DFT results

When Sr2TiSnO6 [Fm-3m] is calculated with HSEsol, the computed bandgap is 4.79 eV.

We ran HSE06@PBE on hieratite (KSF) (-1.6% uniaxial strain along [001]) and found that its computed bandgap is 9.46 eV. In the lab, unstrained K2SiF6 (Fm-3m) shows an optical gap of 9.6 eV (powder, 7.3 K, exciton peak in synchrotron VUV luminescence excitation spectrum).

We ran GW (G0W0 from PBE) on cubic perovskite strontium zirconium trioxide (at 7.5 GPa) and found that its computed bandgap is 5.01 eV.

We ran r²SCAN0 on ordered Ge0.875Si0.125 [P3m1, no. 156] and found that its computed bandgap is 1.59 eV.

When ordered Sc0.8Al0.2N [R-3m, no. 166] is calculated with WC (remark: doubtful: the gap is so narrow that the bands may be crossed or inverted), the computed bandgap is 0.08 eV.

When a sheet of HfSnSe4 (on the lattice of HfSnS4) is calculated with RPBE, the computed bandgap is 0.00 eV.

When lanthanum hexaboride (LaB6) [Pm-3m, no. 221] (at 10 GPa) is calculated with r²SCAN+D3(BJ), the computed bandgap is 0.00 eV.

We ran PBE on rutile zinc(II) fluoride (+2.25% shear strain between [001] and [100]) and found that its computed bandgap is 3.49 eV. Measurements on unstrained ZnF2 (P42/mnm) find a band gap of 7.0 eV.